HSEsol run on Cd₂SeTe (R3m, #160), +3% biaxial (0001) strain at constant perpendicular cell length finished: calculated band gap = 0.93 eV
DFT-PBE run on AlInPAs (Pmm2, #25) (remark: without LO-TO splitting) finished: top optical phonon = 393 cm⁻¹
DFT (LDA) run on NbBiSe₄ (P6̄m2, #187) finished: energy of formation = -0.37 eV per atom
PBEsol+D3 run on Al₄Se₃S (P3m1, #156) finished: volume = 23.3 Å³ per atom
DFT-PBEsol run on MgHgSe2 (Pm), -0.5% biaxial strain in the (001) plane finished: calculated band gap = 0.43 eV
MACE-MPA-0 (machine-learned potential) run on L12-ordered Fe₃Pt finished: bulk modulus = 168 GPa
PET-MAD-S 1.6 (machine-learned potential) run on L12 InMg₃ (Pm3̄m, #221) finished: volume = 22.2 Å³ per atom
DFT-r2SCAN run on YAlGa4N6 (Cm) finished: calculated smallest direct gap = 2.636 eV
HSE06@PBE run on Ta₂AgLiO₆ (R32, #155) finished: calculated band gap = 3.92 eV
DFT-PBEsol run on Mg4SSe3 (Cm) finished: volume = 25.2 Å³ per atom
DFT-PBE run on hexagonal WSi₂ finished: bulk modulus = 221 GPa [experimental value: WSi2 (I4/mmm): bulk modulus 222 GPa]
PET-OMat-S (machine-learned potential) run on Ta₂SiGe (Pmmm, #47) finished: volume = 16.5 Å³ per atom
DFT-PBE run on Co3Ag2Cu (P3m1), +1.6% biaxial strain in the (0001) plane, other dimensions held finished: net moment = 0.82 μB per atom
DFT-PBE run on SnGeSe₄, 2D sheet, using the SnGeS₄ cell parameters finished: work function = 5.11 eV
DFT-PBEsol run on orthorhombic GaLaO₃ (Pnma, #62) finished: lattice constant a = 5.500 Å, lattice constant b = 7.771 Å, lattice constant c = 5.502 Å, density = 7.248 g/cm³, mean distance to the nearest neighbour = 2.064 Å [experimental value: a = 5.492 Å (295 K, diffraction, on the paper's own axes), density 7.208 g/cm³ (perovskite, from unit-cell volume)]
DFT-PBE run on alpha-InCuSe₂, uniaxial strain ε = +0.75% along [110] finished: energy relative to the unstrained cell = 0.235 meV/atom, uniaxial stress, positive in tension = 0.438 GPa